First-principles data

Formula & Space group & Case & Theory & Remark & Result & experiment \\
\hline
Co6BGa2 & P-62m, #189 & antiferromagnetic order between adjacent (0001) planes & PBEsol+SOC & - & DOS near EF (about ±0.2 eV) 1.815 states/eV per atom; maximum site-projected spin moment 0.001 Bohr magnetons; energy difference ΔE relative to the calculation started from ferromagnetic (FM) order 60.10 meV per Co atom & - \\
Hf7NbC2N2 & Pmm2 & - & MACE-MPA-0 (machine-learned potential) & without LO-TO splitting & top zone-centre optical mode 532 cm⁻¹ & - \\
Cd2Hg3Te5 & R3m & - & Stillinger-Weber (force field) & - & isotropic shear modulus μ (Hill approximation) 16.51 GPa; aggregate Young's modulus Y (VRH) 43.85 GPa; C11 66.60 GPa; C12 31.52 GPa; C13 29.20 GPa; C33 68.77 GPa & - \\
CdZnTe2 & P3m1 & - & HSE06 & - & D_calc 5.601 g/cm^3; average distance from each atom to its closest neighbor 2.723 Å; lattice parameter a 4.475 Å; average distance from the Cd site to its 4 nearest neighbors 2.806 Å & - \\
Zn4La3Si2 & P-62m, #189 & - & HSEsol+SOC & - & volume per atom 21.5 Å³ per atom & - \\
Sc4Bi4Se8TeS3 & Pm, #6 & - & rev-vdW-DF2 & - & conduction-band effective mass 0.32 m_0 & - \\
PdNiIn4 & P4/mmm & - & HSE06 & - & volume per atom 20.7 Å³ per atom & - \\
CO2 & P42/mnm & - & HSE06+D3 & without LO-TO splitting & top zone-centre optical mode 2431 cm⁻¹ & CO2 (alpha-CO2 (cubic), Pa-3): highest zone-centre phonon = 2344 cm⁻¹ (film, 65 K, infrared transmission spectroscopy) \\
Ag2Au7 & P-31m, #162 & - & PBEsol & - & bulk elastic modulus 164 GPa & - \\
Ni4PtCo2Fe & Pmmm, #47 & - & r2SCAN+rVV10 & - & magnetization M 1.27 μB per atom & - \\
Zn2K2Rb2SiGe & Cm, #8 & ordering with Cm symmetry, 67% of pairs unlike & r2SCAN & - & volume per atom 32.6 Å³ per atom & - \\
AlGa4In3As8 & Pm, #6 & - & r2SCAN & - & volume per atom 24.9 Å³ per atom & - \\